Relaxed structures from a DFT study of Co on Ta's site in Ta3N5 (Cmcm)

They can include metastable forms and reference structures, such as a clean host or a free molecule. Learned potentials proposed many of the starting structures, and made any amorphous part.

A periodic cell (CoN50Ta29, charge +4, net moment 2 μB), relaxed in DD-RSH-CAM with forces of up to 0.16 eV/Å left:
80
Lattice="0 -10.2616 0 0 0 10.2984 -9.6807 -5.1308 0" pbc="T T T"
Ta -9.678 -6.859 0.504
Ta -7.699 -11.666 0.621
Ta -3.869 -11.629 0.636
Ta -5.805 -6.497 0.63
Ta -1.979 -6.535 0.626
N -0.005 -7.269 0.672
N -3.879 -7.129 0.75
N -5.805 -12.253 0.751
N -7.727 -7.094 0.804
N -1.952 -1.962 0.8
N -7.736 -9.796 1.193
N -3.855 -9.776 1.225
N -1.945 -4.662 1.188
N -5.835 -4.645 1.222
N -0.016 -10.004 2.025
N -7.75 -12.526 2.572
Ta -7.716 -8.302 2.572
Ta -3.876 -8.233 2.573
N -5.779 -7.6 2.572
N -1.932 -7.355 2.572
Co -0.005 -7.407 2.574
Ta -1.984 -3.17 2.571
Ta -5.834 -3.1 2.574
N -3.903 -2.466 2.572
N -0.001 -2.545 2.573
N -9.673 -15.132 3.111
N -3.843 -9.776 3.921
N -5.833 -4.646 3.928
N -7.729 -9.8 3.958
N -1.949 -4.662 3.956
N -7.726 -7.093 4.341
N -1.951 -1.966 4.346
N -5.802 -12.253 4.394
N -3.878 -7.131 4.395
Ta -7.698 -11.671 4.53
Ta -3.867 -11.627 4.514
N -0.003 -7.268 4.474
Ta -5.806 -6.498 4.521
Ta -1.978 -6.534 4.521
Ta -9.676 -6.859 4.642
Ta -3.892 -8.903 5.748
Ta -7.677 -8.936 5.778
Ta -5.786 -3.772 5.752
Ta -2.007 -3.805 5.779
N -9.676 -8.286 5.893
N -5.817 -8.287 5.923
N -3.86 -3.158 5.92
N -7.714 -13.426 5.956
Ta -0.001 -8.719 5.988
N -1.96 -8.294 5.951
N -9.677 -5.55 6.174
N -7.699 -10.743 6.38
N -3.873 -10.745 6.351
N -5.799 -5.614 6.354
N -1.99 -5.613 6.381
N -5.738 -12.91 7.725
Ta -7.569 -12.239 7.723
Ta -3.808 -12.215 7.725
N -7.814 -7.756 7.725
N -3.931 -7.789 7.724
N 0 -7.787 7.725
Ta -5.846 -7.096 7.723
Ta -2.091 -7.102 7.725
Ta -9.668 -6.961 7.719
N -1.859 -2.624 7.722
N -7.692 -10.746 9.062
N -3.863 -10.744 9.094
N -5.799 -5.615 9.091
N -1.995 -5.61 9.06
N -9.677 -5.554 9.265
N -7.715 -13.426 9.494
Ta -0.004 -8.722 9.458
N -5.819 -8.288 9.525
N -1.961 -8.294 9.497
N -3.862 -3.158 9.529
N -9.677 -8.285 9.55
Ta -7.677 -8.94 9.664
Ta -3.895 -8.901 9.694
Ta -5.788 -3.774 9.692
Ta -2.011 -3.802 9.663

A periodic cell (CoN50Ta29, charge +3, net moment 3 μB), relaxed in DD-RSH-CAM with forces of up to 0.27 eV/Å left:
80
Lattice="0 -10.2616 0 0 0 10.2984 -9.6807 -5.1308 0" pbc="T T T"
Ta -9.672 -6.857 0.479
Ta -7.708 -11.684 0.646
Ta -3.865 -11.629 0.633
N -0.001 -7.255 0.582
Ta -1.964 -6.555 0.645
Ta -5.8 -6.499 0.629
N -5.788 -12.257 0.729
N -3.886 -7.139 0.726
N -7.728 -7.095 0.8
N -1.942 -1.968 0.796
N -7.752 -9.805 1.202
N -3.854 -9.78 1.227
N -1.925 -4.675 1.197
N -5.823 -4.647 1.222
N -0.191 -9.942 1.924
Co -9.667 -12.735 2.623
N -7.661 -12.533 2.583
Ta -7.715 -8.289 2.572
Ta -3.875 -8.23 2.578
N -9.677 -7.646 2.572
N -5.791 -7.571 2.573
N -2.017 -7.382 2.578
Ta -1.972 -3.164 2.57
Ta -5.814 -3.1 2.576
N -3.88 -2.45 2.57
N -0.191 -9.957 3.014
N -3.846 -9.778 3.926
N -5.821 -4.644 3.933
N -7.733 -9.8 3.954
N -1.925 -4.67 3.952
N -7.726 -7.091 4.342
N -1.943 -1.97 4.345
N -5.78 -12.258 4.42
N -3.89 -7.139 4.423
Ta -7.691 -11.67 4.528
Ta -3.859 -11.627 4.521
Ta -5.802 -6.494 4.527
Ta -1.965 -6.544 4.502
N -9.676 -12.352 4.589
Ta -9.672 -6.842 4.647
Ta -3.899 -8.896 5.749
Ta -7.678 -8.942 5.777
Ta -5.773 -3.769 5.753
Ta -1.999 -3.813 5.777
N -9.672 -8.282 5.884
N -5.828 -8.285 5.931
N -3.842 -3.16 5.925
Ta -9.679 -13.803 6.014
N -7.694 -13.434 5.974
N -1.97 -8.308 5.967
N -9.671 -5.539 6.168
N -7.655 -10.742 6.386
N -3.86 -10.745 6.354
N -5.799 -5.614 6.36
N -2.037 -5.616 6.379
N -5.713 -12.911 7.727
N -9.679 -12.847 7.73
Ta -7.536 -12.235 7.732
Ta -3.787 -12.216 7.726
N -7.818 -7.758 7.725
N -3.948 -7.797 7.726
Ta -5.86 -7.094 7.726
Ta -2.118 -7.097 7.724
Ta -9.663 -6.939 7.715
N -1.846 -2.628 7.722
N -7.652 -10.752 9.075
N -3.854 -10.748 9.093
N -5.798 -5.615 9.093
N -2.016 -5.621 9.069
N -9.672 -5.553 9.252
Ta -0.005 -8.683 9.443
N -7.7 -13.441 9.482
N -9.673 -8.3 9.548
N -5.828 -8.29 9.522
N -1.973 -8.312 9.479
N -3.845 -3.165 9.525
Ta -7.678 -8.951 9.673
Ta -3.902 -8.901 9.7
Ta -5.777 -3.771 9.699
Ta -2.002 -3.818 9.67

A periodic cell (CoN50Ta29, charge +2), relaxed in DD-RSH-CAM with forces of up to 0.70 eV/Å left:
80
Lattice="0 -10.2616 0 0 0 10.2984 -9.6807 -5.1308 0" pbc="T T T"
Ta -3.875 -11.643 0.641
Ta -9.676 -6.778 0.585
Ta -5.796 -6.513 0.638
Ta -7.731 -11.668 0.671
N -0.001 -7.197 0.685
Ta -1.944 -6.539 0.676
N -5.801 -12.263 0.756
N -7.725 -7.13 0.797
N -3.881 -7.139 0.754
N -1.953 -1.994 0.795
N -7.753 -9.796 1.216
N -3.862 -9.789 1.239
N -5.827 -4.658 1.237
N -1.931 -4.663 1.214
N -0.009 -9.876 1.357
N -0.008 -9.471 2.484
N -7.728 -12.564 2.588
Ta -7.707 -8.287 2.588
Ta -3.854 -8.244 2.589
Co -0.004 -7.651 2.598
N -5.782 -7.589 2.586
N -1.96 -7.408 2.591
Ta -1.987 -3.156 2.587
Ta -5.846 -3.112 2.589
N -3.898 -2.462 2.585
N 0 -2.484 2.574
N -3.857 -9.784 3.941
N -5.823 -4.652 3.944
N -7.739 -9.809 3.956
N -1.931 -4.674 3.956
N -5.807 -12.259 4.417
N -7.718 -7.106 4.356
N -3.874 -7.135 4.419
N -1.956 -1.976 4.361
Ta -7.733 -11.694 4.526
Ta -3.872 -11.635 4.534
N -0.002 -7.305 4.514
Ta -1.943 -6.559 4.516
Ta -5.799 -6.5 4.542
Ta -9.674 -6.792 4.626
Ta -7.693 -8.943 5.777
Ta -3.889 -8.898 5.77
Ta -5.793 -3.771 5.772
Ta -1.993 -3.812 5.779
N -9.676 -8.26 5.86
N -5.82 -8.296 5.941
N -3.858 -3.17 5.936
N -7.705 -13.424 5.971
Ta -0.002 -8.707 6.022
N -1.97 -8.289 5.971
N -9.678 -5.535 6.145
N -3.87 -10.751 6.366
N -7.724 -10.749 6.394
N -5.802 -5.621 6.372
N -1.97 -5.618 6.398
N -5.756 -12.922 7.743
Ta -3.813 -12.24 7.74
N -7.795 -7.775 7.725
N -3.916 -7.803 7.746
Ta -5.841 -7.116 7.741
N -1.878 -2.64 7.717
Ta -7.606 -12.246 7.757
N -0.002 -7.807 7.773
Ta -2.058 -7.109 7.756
Ta -9.667 -6.999 7.769
N -7.683 -10.752 9.087
N -3.859 -10.75 9.105
N -5.808 -5.619 9.104
N -1.999 -5.619 9.091
N -9.672 -5.6 9.185
N -7.723 -13.434 9.531
N -9.679 -8.282 9.531
N -5.825 -8.299 9.531
N -1.954 -8.303 9.535
N -3.856 -3.169 9.531
Ta -0.005 -8.765 9.635
Ta -7.712 -8.937 9.681
Ta -3.894 -8.9 9.712
Ta -5.79 -3.772 9.712
Ta -1.977 -3.802 9.684

A periodic cell (CoN50Ta29, net moment 2 μB), relaxed in DD-RSH-CAM with forces of up to 0.20 eV/Å left:
80
Lattice="0 -10.2616 0 0 0 10.2984 -9.6807 -5.1308 0" pbc="T T T"
Ta -3.855 -11.632 0.619
Ta -9.675 -6.479 0.633
Ta -5.818 -6.5 0.614
Ta -1.972 -6.501 0.647
Ta -7.706 -11.649 0.658
N -5.799 -12.241 0.763
N -7.742 -7.104 0.77
N -3.881 -7.112 0.776
N -0.012 -7.081 0.764
N -1.935 -1.968 0.763
N -9.668 -14.893 1.2
N -7.716 -9.778 1.218
N -3.866 -9.78 1.215
N -5.824 -4.649 1.213
N -1.983 -4.635 1.217
Co -9.677 -13.496 2.561
N -7.752 -12.67 2.571
Ta -3.883 -8.264 2.572
Ta -7.754 -8.25 2.57
N -5.801 -7.592 2.571
N -1.896 -7.504 2.572
Ta -5.834 -3.132 2.572
Ta -1.957 -3.112 2.572
N -3.881 -2.426 2.571
N -0.006 -2.435 2.571
N -9.671 -14.898 3.949
N -7.707 -9.778 3.926
N -3.862 -9.78 3.932
N -5.817 -4.65 3.934
N -1.98 -4.635 3.928
N -5.801 -12.243 4.38
N -7.742 -7.107 4.373
N -3.881 -7.112 4.367
N -0.013 -7.081 4.38
N -1.937 -1.97 4.38
Ta -7.711 -11.648 4.49
Ta -3.858 -11.632 4.532
Ta -9.678 -6.481 4.517
Ta -5.819 -6.501 4.534
Ta -1.969 -6.5 4.498
Ta -7.744 -8.901 5.753
Ta -3.864 -8.892 5.773
Ta -0.002 -8.918 5.755
Ta -5.816 -3.758 5.771
Ta -1.931 -3.761 5.757
N -7.748 -13.405 5.903
N -9.673 -8.286 5.909
N -5.801 -8.284 5.915
N -1.931 -8.275 5.912
N -3.871 -3.151 5.918
N -7.785 -10.749 6.353
N -3.871 -10.741 6.366
N -5.81 -5.612 6.364
N -1.885 -5.612 6.355
N 0 -0.489 6.37
N -9.674 -12.955 7.725
N -5.812 -12.957 7.723
Ta -7.749 -12.269 7.722
Ta -3.856 -12.278 7.724
N -7.735 -7.826 7.723
N -3.861 -7.82 7.724
Ta -9.663 -7.155 7.723
Ta -5.796 -7.147 7.723
Ta -1.902 -7.143 7.724
N -1.932 -2.692 7.723
N -7.786 -10.748 9.089
N -3.867 -10.741 9.078
N -9.678 -5.62 9.075
N -5.805 -5.612 9.078
N -1.882 -5.61 9.087
N -7.749 -13.404 9.543
N -9.675 -8.283 9.539
N -5.803 -8.284 9.533
N -1.933 -8.276 9.536
N -3.873 -3.152 9.53
Ta -7.748 -8.9 9.686
Ta -3.868 -8.891 9.667
Ta -0.004 -8.915 9.68
Ta -5.818 -3.758 9.67
Ta -1.933 -3.759 9.685

A periodic cell (CoN50Ta29, charge -1, net moment 1 μB), relaxed in DD-RSH-CAM with forces of up to 0.14 eV/Å left:
80
Lattice="0 -10.2616 0 0 0 10.2984 -9.6807 -5.1308 0" pbc="T T T"
Ta -3.85 -11.633 0.61
Ta -9.676 -6.477 0.618
Ta -5.82 -6.5 0.611
N -5.785 -12.248 0.745
Ta -7.712 -11.659 0.662
N -3.895 -7.119 0.747
N -0.005 -7.078 0.748
Ta -1.963 -6.522 0.659
N -7.744 -7.112 0.76
N -1.932 -1.974 0.759
N -9.678 -14.911 1.163
N -7.717 -9.781 1.215
N -3.867 -9.781 1.211
N -5.821 -4.648 1.21
N -1.976 -4.643 1.214
N -7.702 -12.616 2.567
Ta -7.759 -8.251 2.566
Ta -3.887 -8.254 2.568
Co -0.008 -8.341 2.567
N -5.809 -7.566 2.566
N -1.978 -7.466 2.566
Ta -5.826 -3.116 2.567
Ta -1.951 -3.116 2.567
N -0.005 -2.453 2.568
N -3.876 -2.422 2.565
N -7.705 -9.781 3.921
N -3.865 -9.781 3.926
N -5.815 -4.649 3.926
N -1.976 -4.643 3.921
N -9.674 -14.915 3.97
N -5.787 -12.25 4.388
N -7.745 -7.113 4.373
N -3.896 -7.12 4.386
N -0.006 -7.075 4.388
N -1.935 -1.975 4.374
Ta -7.717 -11.657 4.477
Ta -3.855 -11.633 4.53
Ta -5.822 -6.5 4.528
Ta -1.962 -6.518 4.477
Ta 0.001 -1.349 4.525
Ta -9.676 -14.055 5.738
Ta -7.746 -8.908 5.749
Ta -3.865 -8.889 5.766
Ta -5.81 -3.759 5.764
Ta -1.928 -3.778 5.751
N -7.738 -13.413 5.9
N -9.674 -8.303 5.906
N -5.804 -8.291 5.914
N -1.93 -8.28 5.902
N -3.863 -3.158 5.914
N -7.771 -10.752 6.349
N -3.864 -10.743 6.361
N -5.809 -5.614 6.361
N -1.902 -5.618 6.352
N 0.001 -0.498 6.38
N -5.801 -12.959 7.718
N -9.67 -12.939 7.718
Ta -7.744 -12.273 7.717
Ta -3.845 -12.283 7.718
N -7.731 -7.83 7.719
N -3.86 -7.827 7.719
Ta -9.661 -7.167 7.718
Ta -5.797 -7.152 7.719
Ta -1.896 -7.142 7.718
N -1.928 -2.697 7.718
N -7.764 -10.753 9.081
N -3.859 -10.744 9.07
N -9.673 -5.63 9.057
N -5.803 -5.614 9.071
N -1.899 -5.617 9.079
N -7.738 -13.412 9.535
N -9.674 -8.305 9.529
N -5.805 -8.291 9.524
N -1.931 -8.279 9.534
N -3.864 -3.159 9.523
Ta -9.679 -14.051 9.687
Ta -7.749 -8.909 9.681
Ta -3.868 -8.89 9.665
Ta -5.811 -3.758 9.666
Ta -1.929 -3.777 9.682

A periodic cell (CoN50Ta29, charge -3, net moment 3 μB), relaxed in DD-RSH-CAM with forces of up to 0.16 eV/Å left:
80
Lattice="0 -10.2616 0 0 0 10.2984 -9.6807 -5.1308 0" pbc="T T T"
N -9.679 -12.162 0.641
Ta -3.861 -11.63 0.613
Ta -9.676 -6.488 0.602
Ta -5.809 -6.501 0.618
N -5.781 -12.256 0.737
Ta -7.776 -11.666 0.667
N -3.898 -7.127 0.728
Ta -1.893 -6.539 0.669
N -7.742 -7.114 0.759
N -1.935 -1.977 0.763
N -9.679 -14.943 1.148
N -7.746 -9.78 1.22
N -3.868 -9.78 1.218
N -5.816 -4.648 1.218
N -1.942 -4.648 1.219
N -7.659 -12.582 2.571
Co -0.003 -8.347 2.571
Ta -7.764 -8.245 2.573
Ta -3.872 -8.22 2.571
N -9.679 -7.587 2.574
N -5.817 -7.534 2.571
N -2.031 -7.447 2.571
Ta -5.821 -3.086 2.571
Ta -1.936 -3.116 2.571
N -3.859 -2.414 2.571
N -7.741 -9.779 3.929
N -3.867 -9.779 3.927
N -5.812 -4.648 3.928
N -1.939 -4.649 3.93
N -9.68 -14.942 3.992
N -5.781 -12.256 4.404
N -7.744 -7.112 4.383
N -3.901 -7.128 4.413
N -1.935 -1.976 4.38
Ta -7.778 -11.668 4.48
Ta -3.862 -11.628 4.536
N 0 -7.035 4.497
Ta -5.812 -6.498 4.532
Ta -1.896 -6.538 4.477
Ta -9.679 -6.484 4.552
Ta -0.001 -8.901 5.71
Ta -7.747 -8.918 5.758
Ta -3.876 -8.881 5.758
Ta -5.808 -3.752 5.757
Ta -1.936 -3.79 5.76
N -7.734 -13.416 5.907
N -9.678 -8.318 5.925
N -5.813 -8.288 5.925
N -1.94 -8.286 5.909
N -3.863 -3.156 5.921
N -7.705 -10.742 6.369
N -3.867 -10.741 6.368
N -5.811 -5.61 6.367
N -1.977 -5.611 6.37
N 0.001 -0.491 6.4
N -5.8 -12.965 7.722
N -9.677 -12.894 7.72
Ta -7.742 -12.261 7.723
Ta -3.85 -12.277 7.725
N -7.739 -7.818 7.724
N -3.876 -7.837 7.723
Ta -9.668 -7.152 7.727
Ta -5.805 -7.147 7.725
Ta -1.91 -7.131 7.722
N -1.938 -2.686 7.723
N -7.697 -10.744 9.071
N -3.864 -10.741 9.075
N -9.677 -5.621 9.052
N -5.806 -5.61 9.076
N -1.972 -5.612 9.07
N -7.734 -13.417 9.536
N -5.815 -8.289 9.522
N -1.942 -8.286 9.535
N -3.862 -3.158 9.524
N 0.001 -3.193 9.52
Ta -7.751 -8.919 9.685
Ta -3.879 -8.879 9.682
Ta -0.003 -8.893 9.728
Ta -5.809 -3.752 9.684
Ta -1.937 -3.792 9.684

A periodic cell (CoN50Ta29, charge -4, net moment 2 μB), relaxed in DD-RSH-CAM with forces of up to 0.24 eV/Å left:
80
Lattice="0 -10.2616 0 0 0 10.2984 -9.6807 -5.1308 0" pbc="T T T"
N -9.673 -12.157 0.643
Ta -3.859 -11.63 0.611
Ta -9.678 -6.492 0.611
Ta -5.809 -6.506 0.618
N -5.785 -12.259 0.733
Ta -7.772 -11.664 0.67
N -3.891 -7.129 0.732
Ta -1.886 -6.543 0.673
N -7.741 -7.113 0.759
N -1.942 -1.979 0.758
N -9.679 -14.94 1.159
N -7.745 -9.774 1.22
N -3.872 -9.78 1.218
N -5.817 -4.65 1.219
N -1.938 -4.646 1.22
Co -9.673 -13.479 2.588
N -7.66 -12.576 2.57
Ta -7.77 -8.241 2.571
Ta -3.872 -8.214 2.57
N -5.81 -7.53 2.572
N -2.023 -7.443 2.571
Ta -5.817 -3.085 2.572
Ta -1.939 -3.115 2.571
N -0.004 -2.457 2.57
N -3.868 -2.413 2.572
N -7.746 -9.774 3.924
N -3.876 -9.78 3.926
N -5.82 -4.651 3.928
N -1.944 -4.646 3.927
N -0.001 -9.815 3.994
N -5.788 -12.256 4.411
N -7.74 -7.113 4.385
N -3.889 -7.127 4.411
N -1.942 -1.979 4.387
N -9.675 -12.164 4.492
Ta -7.776 -11.665 4.475
Ta -3.862 -11.627 4.534
Ta -9.68 -6.495 4.55
Ta -5.81 -6.503 4.528
Ta -1.889 -6.54 4.474
Ta -0.009 -8.895 5.71
Ta -7.745 -8.914 5.757
Ta -3.881 -8.876 5.761
Ta -5.813 -3.752 5.759
Ta -1.935 -3.789 5.758
N -7.732 -13.416 5.905
N -5.815 -8.287 5.916
N -1.938 -8.283 5.9
N -3.867 -3.161 5.923
N -0.003 -3.188 5.921
N -7.701 -10.742 6.369
N -3.859 -10.74 6.366
N -9.678 -5.62 6.396
N -5.8 -5.614 6.367
N -1.972 -5.614 6.372
N -5.804 -12.966 7.722
N -9.674 -12.896 7.724
Ta -7.749 -12.26 7.721
Ta -3.851 -12.285 7.721
N -7.741 -7.822 7.723
N -3.869 -7.843 7.724
Ta -9.666 -7.156 7.724
Ta -5.802 -7.153 7.723
Ta -1.911 -7.133 7.724
N -1.942 -2.69 7.719
N -7.692 -10.741 9.072
N -3.862 -10.742 9.074
N -9.68 -5.623 9.053
N -5.808 -5.613 9.075
N -1.976 -5.613 9.071
N -7.734 -13.419 9.538
N -5.814 -8.285 9.531
N -1.936 -8.285 9.548
N -3.867 -3.162 9.516
N -0.004 -3.187 9.521
Ta -7.75 -8.91 9.678
Ta -3.884 -8.875 9.676
Ta -0.006 -8.896 9.734
Ta -1.935 -3.787 9.684
Ta -5.809 -3.749 9.685

A periodic cell (CoN50Ta29, charge +1, net moment 1 μB), relaxed in DD-RSH-CAM with forces of up to 0.26 eV/Å left:
80
Lattice="0 -10.2616 0 0 0 10.2984 -9.6807 -5.1308 0" pbc="T T T"
Ta -3.87 -11.641 0.637
Ta -9.678 -6.703 0.582
Ta -5.802 -6.51 0.638
N -5.79 -12.265 0.748
Ta -7.735 -11.671 0.669
N 0 -7.157 0.679
N -3.892 -7.14 0.741
Ta -1.938 -6.542 0.677
N -7.728 -7.146 0.782
N -1.952 -2.012 0.782
N -7.768 -9.797 1.22
N -3.865 -9.789 1.242
N -5.821 -4.657 1.24
N -1.914 -4.664 1.219
N -0.027 -9.894 1.29
N -0.045 -9.619 2.496
Co -9.674 -12.725 2.624
N -7.681 -12.526 2.599
Ta -7.719 -8.278 2.571
Ta -3.861 -8.234 2.592
N -5.79 -7.575 2.581
N -2.007 -7.375 2.596
Ta -5.835 -3.1 2.591
Ta -1.975 -3.147 2.573
N 0 -2.472 2.559
N -3.89 -2.45 2.583
N -3.859 -9.78 3.941
N -5.823 -4.647 3.945
N -7.75 -9.803 3.954
N -1.918 -4.669 3.954
N -5.79 -12.26 4.433
N -7.724 -7.108 4.351
N -3.891 -7.138 4.435
N -1.951 -1.976 4.356
Ta -7.73 -11.683 4.523
Ta -3.865 -11.631 4.539
Ta -1.942 -6.551 4.512
Ta -5.806 -6.498 4.545
N -0.002 -7.242 4.574
Ta -9.675 -6.781 4.625
Ta -7.691 -8.943 5.777
Ta -3.887 -8.894 5.771
Ta -5.796 -3.765 5.773
Ta -1.993 -3.812 5.78
N -9.675 -8.259 5.863
N -5.819 -8.297 5.941
N -3.858 -3.171 5.937
N -7.704 -13.421 5.977
Ta -0.004 -8.689 6.041
N -1.971 -8.288 5.978
N -9.677 -5.521 6.112
N -3.863 -10.75 6.37
N -7.699 -10.742 6.4
N -5.804 -5.619 6.373
N -1.992 -5.612 6.4
N -5.756 -12.926 7.746
Ta -3.812 -12.245 7.742
N -7.783 -7.79 7.718
N -3.914 -7.806 7.748
Ta -5.841 -7.12 7.743
N -1.888 -2.656 7.711
Ta -7.612 -12.248 7.768
N -0.001 -7.808 7.794
Ta -2.051 -7.112 7.766
Ta -9.667 -7.042 7.773
N -3.85 -10.751 9.103
N -7.681 -10.747 9.091
N -9.67 -5.601 9.114
N -5.817 -5.619 9.102
N -1.996 -5.616 9.091
N -7.724 -13.43 9.529
N -9.678 -8.266 9.513
N -5.822 -8.305 9.527
N -1.952 -8.297 9.53
N -3.855 -3.176 9.529
Ta -7.713 -8.925 9.688
Ta -3.885 -8.897 9.715
Ta -0.005 -8.818 9.707
Ta -5.798 -3.769 9.713
Ta -1.972 -3.796 9.692

A periodic cell (CoN50Ta29, charge +1, net moment 1 μB), relaxed in DD-RSH-CAM with forces of up to 0.33 eV/Å left:
80
Lattice="0 -10.2616 0 0 0 10.2984 -9.6807 -5.1308 0" pbc="T T T"
Ta -3.869 -11.638 0.636
Ta -9.675 -6.731 0.555
Ta -5.8 -6.504 0.636
N -5.785 -12.263 0.738
Ta -7.734 -11.674 0.673
N -0.003 -7.153 0.656
N -3.893 -7.136 0.732
Ta -1.939 -6.544 0.672
N -7.726 -7.148 0.773
N -1.948 -2.017 0.773
N -7.762 -9.799 1.218
N -3.865 -9.787 1.239
N -5.819 -4.653 1.241
N -1.921 -4.666 1.216
N -0.057 -9.929 1.271
N -0.096 -9.708 2.484
N -7.634 -12.508 2.604
Ta -7.718 -8.278 2.568
Ta -3.872 -8.228 2.594
N -9.679 -7.615 2.552
N -5.797 -7.56 2.578
N -2.055 -7.36 2.605
Ta -5.819 -3.096 2.594
Ta -1.972 -3.148 2.57
N -3.882 -2.438 2.582
Co -9.661 -12.889 2.679
N -3.858 -9.774 3.945
N -7.731 -9.795 3.955
N -1.929 -4.664 3.956
N -5.823 -4.643 3.953
N -7.726 -7.105 4.349
N -5.78 -12.251 4.444
N -3.899 -7.136 4.449
N -1.951 -1.974 4.353
Ta -7.708 -11.664 4.544
Ta -3.86 -11.623 4.542
Ta -5.807 -6.496 4.544
Ta -1.95 -6.541 4.515
N 0 -7.189 4.627
Ta -9.677 -6.775 4.614
Ta -7.689 -8.937 5.78
Ta -3.892 -8.89 5.772
Ta -5.79 -3.76 5.777
Ta -1.993 -3.806 5.783
N -9.674 -8.251 5.854
N -5.822 -8.292 5.943
N -3.855 -3.165 5.939
N -7.701 -13.414 5.979
N -1.972 -8.286 5.976
Ta -0.004 -8.675 6.054
N -9.676 -5.514 6.103
N -7.681 -10.735 6.41
N -3.859 -10.746 6.373
N -5.807 -5.613 6.374
N -2.013 -5.604 6.406
Ta -3.811 -12.242 7.742
N -7.783 -7.787 7.715
N -3.918 -7.806 7.747
Ta -5.841 -7.117 7.74
N -1.886 -2.651 7.711
N -5.752 -12.925 7.751
Ta -7.605 -12.247 7.775
N -0.001 -7.797 7.801
Ta -2.057 -7.109 7.764
Ta -9.666 -7.034 7.758
N -7.67 -10.75 9.095
N -3.849 -10.749 9.102
N -9.665 -5.604 9.104
N -5.818 -5.618 9.099
N -2.004 -5.619 9.092
N -7.724 -13.434 9.532
N -9.677 -8.277 9.498
N -5.822 -8.303 9.524
N -1.953 -8.299 9.53
N -3.854 -3.175 9.526
Ta -7.708 -8.927 9.684
Ta -3.889 -8.897 9.716
Ta -0.008 -8.807 9.697
Ta -5.792 -3.771 9.716
Ta -1.976 -3.798 9.687

A periodic cell (CoN50Ta29, charge -2), relaxed in DD-RSH-CAM with forces of up to 0.21 eV/Å left:
80
Lattice="0 -10.2616 0 0 0 10.2984 -9.6807 -5.1308 0" pbc="T T T"
Ta -3.862 -11.641 0.615
Ta -5.809 -6.51 0.62
Ta -9.679 -6.437 0.646
Ta -7.762 -11.671 0.677
Ta -1.908 -6.548 0.687
N -5.796 -12.252 0.761
N -9.678 -12.228 0.848
N -7.75 -7.106 0.76
N -3.888 -7.123 0.753
N -1.931 -1.967 0.766
N -9.679 -14.876 1.224
N -7.745 -9.783 1.224
N -3.886 -9.791 1.21
N -5.8 -4.659 1.21
N -1.941 -4.652 1.222
N -7.706 -12.743 2.572
Ta -3.871 -8.267 2.572
Co -0.001 -8.289 2.571
Ta -7.76 -8.241 2.571
N -1.989 -7.599 2.569
N -5.822 -7.544 2.571
Ta -5.831 -3.135 2.571
Ta -1.947 -3.113 2.572
N -3.859 -2.421 2.571
N -0.001 -2.425 2.573
N -9.678 -14.875 3.919
N -7.733 -9.782 3.924
N -3.886 -9.79 3.936
N -5.794 -4.659 3.936
N -1.944 -4.651 3.925
N -0.001 -7.099 4.289
N -5.796 -12.252 4.381
N -7.752 -7.104 4.38
N -3.89 -7.123 4.388
N -1.931 -1.967 4.377
Ta -7.765 -11.672 4.469
Ta -3.865 -11.64 4.533
Ta -5.813 -6.508 4.529
Ta -1.911 -6.545 4.465
Ta -0.001 -1.303 4.508
Ta -7.757 -8.908 5.749
Ta 0.001 -8.88 5.698
Ta -3.87 -8.882 5.761
Ta -5.808 -3.754 5.762
Ta -1.922 -3.779 5.751
N -7.742 -13.398 5.894
N -9.677 -8.286 5.924
N -5.81 -8.291 5.922
N -1.93 -8.266 5.895
N -3.863 -3.159 5.918
N -7.767 -10.748 6.351
N -3.86 -10.74 6.368
N -5.818 -5.609 6.368
N -1.915 -5.616 6.35
N -0.001 -0.462 6.358
N -5.806 -12.956 7.722
N -9.674 -12.916 7.721
Ta -7.747 -12.253 7.722
Ta -3.846 -12.274 7.724
N -7.744 -7.809 7.725
N -3.864 -7.826 7.723
Ta -9.667 -7.129 7.726
Ta -5.803 -7.144 7.724
Ta -1.901 -7.123 7.724
N -1.928 -2.678 7.723
N -7.753 -10.749 9.091
N -3.858 -10.74 9.074
N -9.677 -5.592 9.09
N -5.813 -5.609 9.075
N -1.917 -5.617 9.088
N -7.741 -13.401 9.548
N -9.679 -8.293 9.521
N -5.811 -8.292 9.525
N -3.863 -3.16 9.528
N -1.931 -8.265 9.55
Ta -7.762 -8.907 9.691
Ta -3.874 -8.882 9.68
Ta 0 -8.874 9.74
Ta -5.811 -3.753 9.679
Ta -1.924 -3.784 9.692
